DFT results

1. UZr5C6 (10-1) [C2/m]: DFT (r2SCAN) surface energy σ 1.6 J/m^2
2. Sr2CdO2I2 [C2/m]: HSEsol calculated energy gap 4.0 eV
3. TeSO5 (101) [P-1]: DFT (r2SCAN) ionization potential 8.1 eV
4. barium zirconium silicate [P-6c2]: r²SCAN, of the electrons alone, at long wavelengths birefringence 0.009, refractive index 1.690; vs experiment: refractive index 1.688 (bazirite, at 589 nm, along c, natural mineral)
5. Pd6Se [Pnma]: DFT (r2SCAN) mean atomic volume 16 A^3/atom
6. Hf2Co [Fd-3m], (110) surface, no spin: DFT (r2SCAN) surface energy σ 2.0 J/m^2
7. SrV4O9 [P4/n]: HSE06, on the structure from r²SCAN+U, of the electrons alone, at long wavelengths birefringence 0.007, refractive index 1.876
8. ordered Mg0.5Zn0.5O [Pmc21]: hybrid DFT (HSE06) calculated minimum vertical gap between the valence and conduction bands 3.84 eV, crystallographic density D_x 4.26 g/cc, decomposition energy (negative if stable) 40 meV atom⁻¹; vs experiment: Mg0.5Zn0.5O (alloy, P63mc): band gap 4.5 eV (film)
9. half-Heusler hafnium nickel tin: Boltzmann equation in r²SCAN Wigner coherence term as a fraction of the total lattice thermal conductivity at 300 K (r2SCAN, Boltzmann transport) 0.41 %, highest-to-lowest directional ratio of lattice thermal conductivity κ_l at 300 K obtained by solving the BTE with r2SCAN force constants 1.00, lattice thermal conductivity along the least conductive direction at 300 K (BTE, r2SCAN) 19.07 W m-1 K-1, mean relative phonon linewidth at 300 K (BTE, r2SCAN) 0.53 %, average lattice thermal conductivity at 300 K (r2SCAN) 19.07 W m-1 K-1; vs experiment: thermal conductivity 6.7 W/(m K) (300 K)
10. LiScSiO4 [Pnma]: r²SCAN+rVV10 formation energy per atom -3.3 eV/atom
11. ThAl [Cmcm]: r²SCAN, for the best-conducting or the mean polarisation (remark: above a zero of ε1 at 1.42 eV that is too damped to count) energy ħω_pl of the lowest plasma resonance (highest-conductivity or mean polarisation) 13.55 eV
12. CaZn2O3 (010) [Immm]: DFT (r2SCAN) surface energy σ 0.8 J/m^2
13. Na8Si7O18 [R-3c]: DFT (r2SCAN) mean atomic volume 11 A^3/atom
14. Ca6SnO8 [Fm-3m]: DFT (r2SCAN) largest eigenvalue of κ_lat (r2SCAN, phonon BTE, T = 300 K) 8.66 W m-1 K-1, lattice thermal conductivity enhancement on isotopic purification at 300 K (r2SCAN) 1.29 %
15. MgBe2Te3 [Cmc21], temperature: 300: Boltzmann equation in r²SCAN Tr(κ_L)/3 at 300 K from DFT (r2SCAN) and the Boltzmann transport equation 17.33 W m-1 K-1, lattice thermal conductivity along the least conductive direction at 300 K (BTE, r2SCAN) 15.71 W m-1 K-1, highest-to-lowest directional ratio of lattice thermal conductivity κ_l at 300 K obtained by solving the BTE with r2SCAN force constants 1.20, mode-averaged phonon linewidth normalized by frequency at 300 K with the r2SCAN meta-GGA 0.6 %, r2SCAN coherence fraction κ_C/(κ_P + κ_C) at 300 K 0.45 %
16. K2SbO2(PO4) [Pnma]: DFT (r2SCAN) modulus of rigidity 14 GPa, Young's modulus 39 GPa
17. CoAs2O6 [P-31m], temperature: 300, grain: 50, mass of: As, mass: 50.9: Boltzmann equation in r²SCAN+U, with As's mass set to 50.9 (remark: without scattering by spins) r2SCAN+U phonon thermal conductivity in the b direction at 300 K from the Boltzmann transport equation with one element's atomic mass changed 23.71 W m-1 K-1, κ_L along c at 300 K (r2SCAN+U BTE, modified mass for one element) 12.30 W m-1 K-1, orientation-averaged lattice thermal conductivity κ_lat with boundary scattering in 50 nm grains and a modified mass for one element (r²SCAN+U, BTE, T = 300 K) 10.73 W m-1 K-1
18. PbTi2O6 [C2/m]: r²SCAN, without spin-orbit coupling, at 300 K electron effective mass for density of states calculations 0.77 m0, hole DOS mass 6.57 m0
19. Mg2CrNb2O8 [C2/c]: hybrid DFT (HSE06) calculated minimum vertical gap between the valence and conduction bands 0.87 eV
20. Bi10Se3 (0001) [R-3m]: r²SCAN+rVV10 surface energy σ 0.3 J/m^2
21. CaZn4Te5 [I-4m2]: r²SCAN+rVV10 crystallographic density D_x 5.08 g/cc, decomposition energy (negative if stable) 105 meV atom⁻¹, cohesive energy of the solid 2.85 eV/atom
22. AgZn2InPo4 [I-4]: DFT (r2SCAN) net magnetization 0.0 μ_B/atom
23. ScReAl (011) [Imma]: DFT (r2SCAN) surface energy σ 1.9 J/m^2
24. Hf9Cr4Fe [P63/mmc]: r²SCAN, from the optical spectrum intraband plasma energy ħω_p 1.63 eV
25. zinc-blende cadmium telluride: Boltzmann equation in r²SCAN+rVV10 Wigner coherence term as a fraction of the total lattice thermal conductivity at 300 K (r2SCAN, Boltzmann transport) 1.63 %, highest-to-lowest directional ratio of lattice thermal conductivity κ_l at 300 K obtained by solving the BTE with r2SCAN force constants 1.00, lattice thermal conductivity along the least conductive direction at 300 K (BTE, r2SCAN) 5.52 W m-1 K-1, mean relative phonon linewidth at 300 K (BTE, r2SCAN) 2.69 %, average lattice thermal conductivity at 300 K (r2SCAN+rVV10) 5.52 W m-1 K-1; vs experiment: thermal conductivity 6.3 W/(m K)
26. YbZn2Sb2 [P-3m1]: DFT (r2SCAN) net magnetization 0.0 μ_B/atom
27. inverse spinel Zn2SnO4 [Imma]: DFT (r2SCAN) incompressibility 163 GPa; vs experiment: Zn2SnO4 (inverse cubic spinel, Fd-3m): bulk modulus 150 GPa (300 K, high-pressure synchrotron powder XRD)
28. A15 trivanadium silicide (310) [Pm-3n]: DFT (r2SCAN) surface energy σ 2.6 J/m^2
29. Bi2NiO6 [P42/mnm]: hybrid DFT (HSE06) band strength A of the most intense infrared absorption with the HSE06 hybrid functional 1992 km/mol per formula unit, HSE06 total integrated infrared absorption intensity per unit volume 58.53 km/mol per Å³, fraction of the total IR intensity in the strongest line (HSE06) 30 %, highest zone-centre vibrational wavenumber from HSE06, excluding the LO shift 702 cm-1
30. Si2BP [I-42d]: an optimally tuned hybrid calculated energy gap 1.0 eV
31. Hf6CN2 (11-21) [P-31m]: DFT (r2SCAN) surface energy σ 2.1 J/m^2
32. Cu3In [Pmmn]: r²SCAN, from the Fermi surface average plasma frequency 8.23 eV